{"formula": "RuP", "sg": "Pnma, no. 62", "case": "(100) face, 8.2 Å thick film", "xc": "r²SCAN", "work function [eV]": 4.96}
{"formula": "Pt4SeS7", "case": "sheet", "xc": "WC", "remark": "doubtful", "IP [eV]": 6.31}
{"formula": "BN", "sg": "Fmm2, no. 42", "xc": "rev-vdW-DF2", "computed minimum direct band gap [eV]": 4.482, "experimental value": "BN (hexagonal (h-BN), P63/mmc): smallest direct gap 6.45 eV (film, doped, 300 K, photocurrent excitation spectroscopy)"}
{"formula": "SrSbSe3", "sg": "R-3, no. 148", "case": "sheet, 2 monolayers", "xc": "PBE+D3(BJ)", "IP [eV]": 5.96}
{"formula": "hcp Ag", "sg": "P63/mmc, no. 194", "case": "(0001) face, 14.4 Å thick film", "xc": "GGA-PBE", "surface formation energy [J/m^2]": 0.72, "experimental value": "Ag (Fm-3m): mean surface energy 1.14 J/m² (crystal-vapour)"}
{"formula": "Ca2MgCdSi4O12", "sg": "C2", "xc": "mBJ", "hole eff. mass (directional harmonic avg.) [m₀]": 3.539}
{"formula": "Zr2CN", "sg": "R-3m, no. 166", "case": "(11-20) face, 6.6 Å thick film", "xc": "GGA-PBE", "average nearest-neighbor distance [angstrom]": 2.157, "extent of the slab's atomic coordinates along the surface normal [angstrom]": 4.827, "shortest interatomic distance [angstrom]": 2.142}
{"formula": "NbNO", "sg": "I41md, no. 109", "case": "(110) face, 9.7 Å thick film", "xc": "GGA-PBE", "IP [eV]": 6.29}
{"formula": "Al5InGa2P6As2", "sg": "P1", "xc": "PBE+D3", "remark": "doubtful: it includes the strain energy of another functional's geometry", "enthalpy of mixing ΔH_mix from the Cm end members In3GaP3As and Al3GaP3As [meV per atom]": 5.784}
{"formula": "Mn3Ir", "sg": "P63/mmc, no. 194", "xc": "GGA-PBE", "formation energy from the elements [eV/atom]": -0.17}
{"formula": "Hf2Zr2C3", "sg": "R3m, no. 160", "case": "neutral vacancy on the carbon sublattice (V_C) (site 2 of 3), 28-atom cell, μ_i = μ_i(pure element)", "xc": "WC", "remark": "doubtful: it includes the strain energy of another functional's geometry", "formation energy [eV]": 2.14}
{"formula": "PdNiSi2", "sg": "Pmn21, no. 31", "xc": "r²SCAN", "cell volume per atom [Å^3/atom]": 13.4}
{"formula": "LuLaTe6", "sg": "Amm2, no. 38", "xc": "PBE+D3(BJ)", "cell volume per atom [Å^3/atom]": 29.7}
{"formula": "TaNbC2", "sg": "P-6m2, no. 187", "case": "(11-20) face, 5.5 Å thick film", "xc": "GGA-PBEsol", "remark": "doubtful", "work function [eV]": 3.99}
{"formula": "VSn2S6", "sg": "C2/m, no. 12", "case": "sheet, 1 layer thick", "xc": "r2SCAN+rVV10", "computed E_gap [eV]": 0.00}
{"formula": "GaTa4Se8", "sg": "F-43m, no. 216", "case": "neutral gallium antisite on the selenium site (Ga_Se) (3-fold site), calculated in a cell of 26 atoms", "xc": "GGA-PBE", "N(E) within ~0.4 eV of E_F [states/eV per atom]": 0.383}
{"formula": "ZrTa2C3", "sg": "I4/mmm", "case": "(001) surface, 6.8 Å film", "xc": "GGA-PBEsol", "work function [eV]": 3.64}
{"formula": "TaV3Nb2N6", "sg": "P-6, no. 174", "xc": "GGA-PBE", "formation energy from the elements [eV/atom]": -1.33}
{"formula": "W3MoS6Te2", "sg": "Pm, no. 6", "xc": "GW (G0W0 from PBE)", "computed E_gap [eV]": 1.00}
{"formula": "NbW2Si6", "sg": "Fmmm, no. 69", "case": "(001) face, 13.7 Å thick film", "xc": "PET-OMAD-S (machine-learned potential)", "surface formation energy [J/m^2]": 2.26}
{"formula": "alpha-SnO", "sg": "P4/nmm", "case": "sheet, 3 layers", "xc": "DFT-LDA", "E_vac − E_CBM [eV]": 4.26, "experimental value": "SnO (P4/nmm): electron affinity 3.8 eV (printed film about 4 nm thick, UPS)"}
{"formula": "In4Ga4As6SbP", "sg": "Pm, no. 6", "xc": "HSEsol", "remark": "doubtful: the step to a band edge, which was taken from another method's bands, may not hold here", "computed E_gap [eV]": 0.00}
{"formula": "WMo3S3Se5", "sg": "P3m1, no. 156", "xc": "rev-vdW-DF2", "computed max. energy gap near E_F [eV]": 0.210, "computed highest occupied to lowest unoccupied eigenvalue gap [eV]": 0.210}
{"formula": "HfZrTi2S8", "sg": "P2/m, no. 10", "xc": "DFT-LDA", "remark": "doubtful: it includes the strain energy of another functional's geometry", "formation energy from the elements [eV/atom]": -1.56}
{"formula": "ZrNbCN", "sg": "R3m, no. 160", "case": "(11-20) face, 6.4 Å thick film", "xc": "r²SCAN", "remark": "doubtful", "N(E) within ~0.2 eV of E_F [states/eV per atom]": 0.398}
{"formula": "HfTiN", "sg": "Cmmm, no. 65", "case": "(010) face, 15.0 Å thick film", "xc": "r2SCAN+SOC", "computed E_gap [eV]": 0.00}
{"formula": "tetragonal TlInSe2", "sg": "I4/mcm", "case": "neutral Tl-on-In antisite, 32-atom cell", "xc": "r²SCAN", "computed max. energy gap near E_F [eV]": 0.644, "computed highest occupied to lowest unoccupied eigenvalue gap [eV]": 0.644, "experimental value": "undoped TlInSe2 (I4/mcm): band gap 1.21 eV (single crystal, indirect)"}
{"formula": "AgO", "case": "(101) film, ca. 8 Å thick, outermost oxygen exchanged for nitrogen", "xc": "GGA-PBEsol", "N(E) within ~0.2 eV of E_F [states/eV per atom]": 0.421}
{"formula": "γ-TiCu", "case": "(110) face, 4.4 Å thick film", "xc": "PET-MAD-S 1.6 (machine-learned potential)", "surface formation energy [J/m^2]": 2.04}
{"formula": "CdHgSSe", "sg": "P3m1, no. 156", "case": "(11-20) face, 4.2 Å thick film", "xc": "DFT-LDA", "surface formation energy [J/m^2]": 0.32}
{"formula": "GaAl2As3", "sg": "P3m1, no. 156", "xc": "r²SCAN", "computed max. energy gap near E_F [eV]": 1.589, "computed highest occupied to lowest unoccupied eigenvalue gap [eV]": 1.589}
{"formula": "SnSiO4", "sg": "C2, no. 5", "xc": "GGA-PBE", "unit-cell edge length a [angstrom]": 13.26, "b [angstrom]": 5.084, "lattice parameter c [angstrom]": 9.236, "density [g cm⁻³]": 3.002, "average nearest-neighbor distance [angstrom]": 1.745, "angle between the a and c axes of the conventional cell [°]": 131.5}